According to DFT-LDA, wurtzite gallium(III) nitride in P6_3mc ((11-20) plane strained biaxially by +3%) has a ΔE vs. the undeformed cell of 24.76 meV atom⁻¹ and a ⟨σ∥⟩ (tension positive) of 11.76 GPa.

According to DFT (r2SCAN), Ta2Nb3As5 in C2/m (at 3 GPa) has an electronic density of states near the Fermi level (within about 0.2 eV) of 0.535 states/eV per atom.

According to DFT (PBEsol), VWN2 in P3m1 has a total density of states (TDOS) at EF of 0.352 states/eV per atom.

At the PBE+U level, LuCo2F8 in I-42m shows a net magnetic moment μ of 0.00 μB/atom.

At the DFT (PBEsol) level, RbBiTe2 in P63/mmc shows a unit-cell parameter a of 4.527 angstrom, a cell parameter along the c axis of 17.00 angstrom, a density ρ of 6.048 g/cm3 and an average nearest-neighbor distance ⟨dNN⟩ of 3.261 angstrom.

At the HSE06@PBE level, ordered GaAs0.25P0.75 in P-43m (+1.2% uniaxial deformation along [110]) shows a theoretical Eg of 1.84 eV. Experimentally, GaAs0.25P0.75 (alloy, F-43m) has a band gap of 2.12 eV (300 K, indirect, single-crystal epitaxial film, optical measurement).

According to GW (G0W0 from PBE), zinc-blende GaAs in F-43m (-1% biaxial strain in the (110) plane) has a theoretical direct band gap of 1.066 eV. In the lab, unstrained GaAs (zincblende, F-43m) shows a band gap of 1.4 eV.

According to hybrid DFT (HSE06), GeSi5 in P3m1 has a theoretical Eg of 1.16 eV.

According to DFT-LDA, Ni2CoSi6 in Immm (under 2.5 GPa pressure) has an electronic density of states near the Fermi level (within about 0.2 eV) of 0.145 states/eV per atom.

According to DFT (PBE), SnGaMn6 in P-6m2 (remark: not the ground state) has a net magnetic moment μ of 1.29 μB/atom.

At the DFT (PBE) level, Pb2Ge5Si5 in P3m1 shows a density ρ of 5.060 g/cm3, an average nearest-neighbor distance ⟨dNN⟩ of 2.485 angstrom, a unit-cell parameter a of 4.126 angstrom, a cell parameter along the c axis of 20.43 angstrom and a mean distance between the lead site and the 4 closest atoms of 2.650 angstrom.

At the PET-OMat-S (machine-learned potential) level, BaS (barium sulphide) in P6_3/mmc (+1.6% uniaxial deformation along [1-100]) shows a ΔE vs. the undeformed cell of 1.411 meV atom⁻¹ and a σ (uniaxial, tension positive) of 0.832 GPa.

At the WC level, Ni2CoFe4 in R-3m shows a net magnetic moment μ of 1.97 μB/atom.

At the PET-OMat-S+D3(BJ) (machine-learned potential) level, PbCu2SiSe4 in I-4 shows a lowest zone-center optical phonon frequency (negative if imaginary) of 22.55 cm^-1.

According to DFT (r2SCAN), ordered Mg0.5Zn0.5O in P3m1 ((10-10) plane strained biaxially by -3%) has a theoretical direct band gap of 3.152 eV. As measured, Mg0.5Zn0.5O (alloy, P63mc) has a band gap of 4.5 eV (film).

At the DFT (PBE) level, 3R-MoSSe in R3m ((0001) plane strained biaxially by -1%) shows an orientationally averaged effective hole mass (harmonic average) of 0.850 m_0.

According to PET-OMat-S (machine-learned potential), ordered Sn0.5Ge0.5 in F-43m (under 3 GPa pressure) (remark: without LO-TO splitting) has an ω_max(Γ) of 237 cm^-1.

According to DFT (PBEsol), klockmannite copper monoselenide has an electronic density of states near the Fermi level (within about 0.4 eV) of 0.328 states/eV per atom.

At the PET-OMat-S (machine-learned potential) level, LiCrO2 (lithium chromium oxide) in C2/m (remark: doubtful) shows a bulk modulus B0 of 122 GPa. When LiCrO2 (R-3m) is measured, the bulk modulus is 161 GPa.

At the PET-OMat-S+D3(BJ) (machine-learned potential) level, ordered ZnSe0.5Te0.5 in P3m1 (remark: without LO-TO splitting) shows an ω_max(Γ) of 212 cm^-1.

According to HSE06@PBE, clinocervantite (diantimony tetroxide) has a theoretical direct band gap of 3.348 eV. As measured, SbO2 (Pna21) has a band gap of 3.26 eV (powder, UV-vis absorption at room temperature).

According to DFT (PBEsol), VNb2TaC2 in Cm (+3.6% [100] uniaxial strain, lateral dimensions fixed) has an electronic density of states near the Fermi level (within about 0.2 eV) of 0.396 states/eV per atom.

At the HSE03 level, an isolated sheet of ordered SnSe0.5Te0.5 (lattice fixed to that of Ge2SeTe) (remark: doubtful: this k-mesh is coarse for a metal) shows a work function of 3.42 eV.

According to DFT (r2SCAN), Al7NiPt2Ru4 in P4mm (-2.4% [110] uniaxial strain, lateral dimensions fixed) has a theoretical Eg of 0.00 eV.